CuAu-ordered InGaSb2 [P-4m2] by PBEsol (remark: without LO-TO splitting) -> highest phonon wavenumber at q = 0 (without LO–TO splitting) 200 cm⁻¹
tetragonal ordered Mg0.5Zn0.5O [P-4m2], +1.5% biaxial strain in the (001) plane, other dimensions held by r2SCAN (remark: without LO-TO splitting) -> highest phonon wavenumber at q = 0 (without LO–TO splitting) 517 cm⁻¹
tetragonal RuNiAl2 [P4/mmm], +1.6% biaxial strain in the (001) plane, other dimensions held by PBEsol (remark: without LO-TO splitting) -> highest phonon wavenumber at q = 0 (without LO–TO splitting) 383 cm⁻¹
β-cristobalite SiO2 [Fd-3m] by LDA (remark: without LO-TO splitting) -> highest phonon wavenumber at q = 0 (without LO–TO splitting) 1183 cm⁻¹; vs measured: SiO2 (rutile (stishovite), P42/mnm): highest zone-centre phonon = 967 cm⁻¹ (Raman scattering)
Heusler LuCu2In, at 15 GPa by PBEsol (remark: without LO-TO splitting) -> highest phonon wavenumber at q = 0 (without LO–TO splitting) 211 cm⁻¹
cubic GaY3N4 [P-43m] by PBE (remark: without LO-TO splitting) -> highest phonon wavenumber at q = 0 (without LO–TO splitting) 563 cm⁻¹
orthorhombic HfMoO5 [Pmn21] by SevenNet-l3i5+D3(BJ) (machine-learned potential) (remark: without LO-TO splitting) -> highest phonon wavenumber at q = 0 (without LO–TO splitting) 864 cm⁻¹
KGaSSe [P-6m2] by rVV10 (remark: without LO-TO splitting) -> highest phonon wavenumber at q = 0 (without LO–TO splitting) 331 cm⁻¹
MgHgSe2 [R3m] by RPBE (remark: without LO-TO splitting) -> highest phonon wavenumber at q = 0 (without LO–TO splitting) 251 cm⁻¹
cubic BiTe [Fm-3m] by LDA (remark: without LO-TO splitting) -> highest phonon wavenumber at q = 0 (without LO–TO splitting) 101 cm⁻¹; vs measured: BiTe (P-3m1): highest zone-centre phonon = 128 cm⁻¹ (film, Raman at room temperature)
InB2N3 [Cmc21], +1.5% biaxial strain in the (100) plane by PET-OMAD-S (machine-learned potential) (remark: without LO-TO splitting) -> highest phonon wavenumber at q = 0 (without LO–TO splitting) 1002 cm⁻¹
monoclinic Tl2Cu2Cl3Br3 [Cm] by PET-OMat-S (machine-learned potential) (remark: without LO-TO splitting) -> highest phonon wavenumber at q = 0 (without LO–TO splitting) 280 cm⁻¹